Computed values

Crystal; Symmetry; System; Functional; Remark; Result; measured
TiTaCu₂; P-6m2, #187; -; LDA (VWN); -; "electronic DOS in a window of about ±0.2 eV centered on the Fermi energy 1.023 states/eV per atom; average Fermi velocity 2.663 10⁵ m/s"; -
Ge3C; P-4m2; -; DFT-PBEsol; -; "electronic DOS in a window of about ±0.2 eV centered on the Fermi energy 0.111 states/eV per atom; Hill-averaged shear modulus G_H 64.41 GPa; VRH-averaged elastic modulus E 159.5 GPa; elastic stiffness c11 175.8 GPa; elastic stiffness c12 59.62 GPa; elastic stiffness c13 65.30 GPa"; -
Ba₂N; R-3m, #166; (0001) biaxial strain, ε = +2%; DFT-PBEsol; -; "electronic DOS in a window of about ±0.2 eV centered on the Fermi energy 0.648 states/eV per atom; average Fermi velocity 2.764 10⁵ m/s; Drude plasma energy ħω_p averaged over directions 2.137 eV; free-carrier plasma energy in the ab plane 2.517 eV; intraband plasma frequency ω_p (E ∥ c) 1.015 eV; direction-averaged ρλ 32.19 10⁻¹⁶ Ω m²"; -
ordered Hf₀.₂₅Zr₀.₇₅N; P4/mmm, #123; -; DFT-PBEsol; -; "electronic DOS in a window of about ±0.2 eV centered on the Fermi energy 0.309 states/eV per atom; Hill-averaged shear modulus G_H 165.2 GPa; VRH-averaged elastic modulus E 412.5 GPa; elastic stiffness c11 481.7 GPa; elastic stiffness c12 217.1 GPa; elastic stiffness c13 116.1 GPa"; -
HfZrSiN₃; I4mm, #107; -; DFT (r2SCAN); -; "electronic DOS in a window of about ±0.2 eV centered on the Fermi energy 0.128 states/eV per atom; Drude plasma energy ħω_p averaged over directions 4.082 eV; free-carrier plasma energy in the ab plane 4.816 eV; intraband plasma frequency ω_p (E ∥ c) 1.895 eV; direction-averaged ρλ 22.98 10⁻¹⁶ Ω m²; ρλ figure of merit for basal-plane transport 16.56 10⁻¹⁶ Ω m²"; -
Ir; -; (001) biaxial strain, ε = -1.5%; WC; -; "electronic DOS in a window of about ±0.2 eV centered on the Fermi energy 0.874 states/eV per atom; average Fermi velocity 8.188 10⁵ m/s; Drude plasma energy ħω_p averaged over directions 10.97 eV; free-carrier plasma energy in the ab plane 10.89 eV; intraband plasma frequency ω_p (E ∥ c) 11.15 eV; direction-averaged ρλ 3.609 10⁻¹⁶ Ω m²"; Ir (Fm-3m): product of resistivity and mean free path 3.8 10⁻¹⁶ Ω m² (film, 295 K, by Fuchs' model, Fuchs-Sondheimer fit of resistivity against thickness)
NiCu₂Al; F-43m, #216; -; DFT-PBEsol; -; "electronic DOS in a window of about ±0.2 eV centered on the Fermi energy 0.394 states/eV per atom; average Fermi velocity 8.223 10⁵ m/s; Hill-averaged shear modulus G_H 41.65 GPa; VRH-averaged elastic modulus E 115.6 GPa; elastic stiffness c11 175.7 GPa; elastic stiffness c12 170.8 GPa"; -
YB₆; Pm-3m, #221; -; DFT-PBE; -; electronic DOS in a window of about ±0.2 eV centered on the Fermi energy 0.123 states/eV per atom; -
hcp Cd; -; -; DFT (r2SCAN); doubtful: it relaxed to a cell whose proportions differ from the given one's by over 8%; electronic DOS in a window of about ±0.2 eV centered on the Fermi energy 0.261 states/eV per atom; -
NiSi₂; Fm-3m, #225; [001] axis strained uniaxially by -1.5%; DFT-PBE; -; "electronic DOS in a window of about ±0.2 eV centered on the Fermi energy 0.298 states/eV per atom; average Fermi velocity 6.832 10⁵ m/s; Drude plasma energy ħω_p averaged over directions 5.657 eV; free-carrier plasma energy in the ab plane 5.696 eV; intraband plasma frequency ω_p (E ∥ c) 5.578 eV; direction-averaged ρλ 12.52 10⁻¹⁶ Ω m²"; "unstrained NiSi2 (Fm-3m): plasma energy 4.6 eV (Drude fit to optical constants); unstrained NiSi2 (Fm-3m): plasma energy 4.6 eV"
PbTiSe₃; P4mm, #99; -; DFT-PBE; -; electronic DOS in a window of about ±0.2 eV centered on the Fermi energy 0.125 states/eV per atom; -
merenskyite (PdTe₂); -; [11-20] axis strained uniaxially by -1.5%; WC; -; "electronic DOS in a window of about ±0.2 eV centered on the Fermi energy 0.502 states/eV per atom; average Fermi velocity 6.813 10⁵ m/s; strain energy per atom 1.165 meV/atom; uniaxial stress σ (positive in tension) -1.018 GPa"; -
TiVB2; P4/mmm; -; DFT (r2SCAN); -; "electronic DOS in a window of about ±0.2 eV centered on the Fermi energy 0.358 states/eV per atom; average Fermi velocity 6.380 10⁵ m/s"; -
rock-salt YS; Fm-3m; -1% uniaxial strain along [110]; DFT-PBEsol; -; "electronic DOS in a window of about ±0.2 eV centered on the Fermi energy 0.439 states/eV per atom; average Fermi velocity 8.960 10⁵ m/s; Drude plasma energy ħω_p averaged over directions 6.974 eV; direction-averaged ρλ 9.733 10⁻¹⁶ Ω m²; strain energy per atom 0.363 meV/atom; uniaxial stress σ (positive in tension) -0.694 GPa"; -
PdB; Pnma; on the lattice of CoB; DFT-PBEsol; -; electronic DOS in a window of about ±0.2 eV centered on the Fermi energy 0.221 states/eV per atom; -
C15 HfZn₂; Fd-3m, #227; +1.6% biaxial strain in (001), no Poisson relaxation; DFT (LDA); -; "electronic DOS in a window of about ±0.2 eV centered on the Fermi energy 1.119 states/eV per atom; strain energy per atom 8.496 meV/atom; mean in-plane stress σ_∥ (positive = tensile) 5.315 GPa"; -
TiAgIn₂; P3m1, #156; -; optB88-vdW; -; "electronic DOS in a window of about ±0.2 eV centered on the Fermi energy 0.738 states/eV per atom; average Fermi velocity 2.686 10⁵ m/s"; -
B2 HfRu; -; -; DFT (r2SCAN); -; "electronic DOS in a window of about ±0.2 eV centered on the Fermi energy 0.176 states/eV per atom; average Fermi velocity 6.935 10⁵ m/s; Drude plasma energy ħω_p averaged over directions 4.175 eV; direction-averaged ρλ 23.27 10⁻¹⁶ Ω m²"; -
AlWCN; P3m1, #156; -; DFT-PBEsol; -; "electronic DOS in a window of about ±0.2 eV centered on the Fermi energy 0.243 states/eV per atom; average Fermi velocity 4.007 10⁵ m/s; Hill-averaged shear modulus G_H 67.96 GPa; VRH-averaged elastic modulus E 184.9 GPa; elastic stiffness c11 354.3 GPa; elastic stiffness c12 161.9 GPa"; -
WRu₂Pt; Fm-3m, #225; -; WC; -; "electronic DOS in a window of about ±0.2 eV centered on the Fermi energy 1.036 states/eV per atom; average Fermi velocity 3.842 10⁵ m/s"; -
TaMo; Pm-3m; on the lattice of WMo; PBEsol+SOC; -; electronic DOS in a window of about ±0.2 eV centered on the Fermi energy 0.509 states/eV per atom; -
LuCdGe; P6₃/mmc, #194; constrained to the LuAuGe lattice; DFT-PBEsol; -; "electronic DOS in a window of about ±0.2 eV centered on the Fermi energy 0.403 states/eV per atom; Drude plasma energy ħω_p averaged over directions 4.548 eV; free-carrier plasma energy in the ab plane 4.090 eV; intraband plasma frequency ω_p (E ∥ c) 5.346 eV; direction-averaged ρλ 15.52 10⁻¹⁶ Ω m²; ρλ figure of merit for basal-plane transport 20.20 10⁻¹⁶ Ω m²"; -
Ti; Fm-3m, #225; -; DFT (LDA); -; "electronic DOS in a window of about ±0.2 eV centered on the Fermi energy 1.579 states/eV per atom; average Fermi velocity 3.791 10⁵ m/s"; -
AlB2-type NbB2; P6/mmm; at 6 GPa; DFT-PBE; -; "electronic DOS in a window of about ±0.2 eV centered on the Fermi energy 0.342 states/eV per atom; average Fermi velocity 8.219 10⁵ m/s"; -